DFT results

ScZr₃O (Pm3̄m) was studied in HSE06, where its ΔE_f equals -1.1 eV per atom.
Within MACE-MPA-0 (machine-learned potential), BiAlO3 (P4mm) is found to have an atomic volume of 12 Å3/atom.
Within PBEsol, rock-salt scandium monosulphide (uniaxial [110] strain of +3.6%) is found to have a DOS within ~0.2 eV of E_F of 0.505 states/eV per atom, an average electron speed at the Fermi level of 7.318 10⁵ m/s, a strain energy E_s of 8.068 meV/atom and an applied uniaxial stress (σ > 0 for tension) of 4.139 GPa.
LaC (I4̄3m) was studied in r2SCAN+D4, where its ΔE_f equals 0.5 eV per atom.
Within GFN1-xTB (tight binding), In₂GaAlP₄ (P3m1) is found to have a wavenumber of the lowest-lying optical phonon at the Brillouin zone centre (negative if imaginary) of 40.87 1/cm.
GePSe (P1̄) was studied in r2SCAN+D3(BJ), where its atomic volume equals 24 Å3/atom.
Within SevenNet-0 (machine-learned potential), Ba₂Rh₂Si (R3̄m) is found to have a ΔE_f of -0.7 eV per atom.
KMg₄Sb₃ (R3̄m) was studied in DD-r2SCANH, where its calculated band gap E_g equals 1.5 eV.
Li₂PbTe₃ (Imm2) was studied in HSE06, where its atomic volume equals 33 Å3/atom.
Within MACE-MPA-0 (machine-learned potential), Na2In2TeSe3 (C2) is found to have a ΔE_f of -0.8 eV per atom.
ScNiRh₂B₂ (Cccm) was studied in optB88-vdW, where its ΔE_f equals -0.6 eV per atom.
CaCu₂SiS₄ (I4̄2m) (uniaxial [100] strain of -0.8%) was studied in PBEsol, where its wavenumber of the lowest-lying optical phonon at the Brillouin zone centre (negative if imaginary) equals 57.00 1/cm, its ε_∞ (isotropic average) equals 7.053 and its static refractive index n(0) averaged over directions equals 2.656.
Within HSE06+D3(BJ), La₂CuZn (R3m) (remark: doubtful: it relaxed to a cell whose proportions differ from the given one's by over 8%; without LO-TO splitting) is found to have a highest-frequency Γ mode without LO–TO splitting of 199 1/cm.
Within MACE-MPA-0 (machine-learned potential), Ga₄Bi₂AsSb (P3m1) is found to have a ΔE_f of -0.1 eV per atom.
Within PBEsol, ZrNbVN₃ (P3̄m1) (remark: without LO-TO splitting) is found to have a highest-frequency Γ mode without LO–TO splitting of 681 1/cm.
TiSiC₂ (R3m) was studied in HSEsol, where its calculated minimum direct energy gap equals 2.207 eV.
MnRu2Bi (Fm-3m) (on the lattice of MnRu2Sb) was studied in OFR2, where its DOS within ~0.2 eV of E_F equals 0.692 states/eV per atom, its average electron speed at the Fermi level equals 2.894 10⁵ m/s, its spin polarisation of the electronic states near the Fermi level equals 91.58 % and its largest single-site spin moment (m_max) equals 3.522 μ_B.
InBrCl₂ (P1) was studied in HSE06+D3, where its unit cell dimension a equals 6.539 Å, its lattice parameter b equals 6.661 Å, its length of lattice vector c equals 6.549 Å, its ρ equals 3.751 g/cc and its average nearest-neighbor distance equals 2.566 Å.
yttrium dialuminide (YAl₂) (P6/mmm) (+2% (0001) biaxial strain, out-of-plane dimension fixed) was studied in LDA (remark: without LO-TO splitting), where its highest-frequency Γ mode without LO–TO splitting equals 339 1/cm.
Tl₃BiSe₃ (R3m) was studied in PBEsol, where its ρ equals 8.525 g/cc, its average nearest-neighbor distance equals 2.866 Å, its unit cell dimension a equals 9.523 Å, its length of lattice vector c equals 7.881 Å and its average Bi-site bond length (3 nearest neighbors) equals 2.714 Å.
Within HSE06, LaTiN2 (P4/mmm) is found to have a calculated band gap E_g of 0.0 eV.
AgSnSb₂ (Cmmm) was studied in r2SCAN, where its wavenumber of the lowest-lying optical phonon at the Brillouin zone centre (negative if imaginary) equals -43.45 1/cm.
strontium titanium oxide (SrTiO₃) (P2₁/m) was studied in r2SCAN (remark: without LO-TO splitting), where its highest-frequency Γ mode without LO–TO splitting equals 842 1/cm. As measured, SrTiO3 (cubic perovskite, Pm-3m) has a highest zone-centre phonon of 546.1 cm⁻¹ (single crystal, 300 K, FTIR reflectivity).
Y4ZrScZn6 (C2/m) was studied in r2SCAN, where its ρ equals 5.777 g/cc, its average nearest-neighbor distance equals 2.952 Å, its unit cell dimension a equals 14.81 Å, its lattice parameter b equals 4.912 Å, its length of lattice vector c equals 8.545 Å and its ∠(a, c) of the conventional cell equals 125.2 degrees.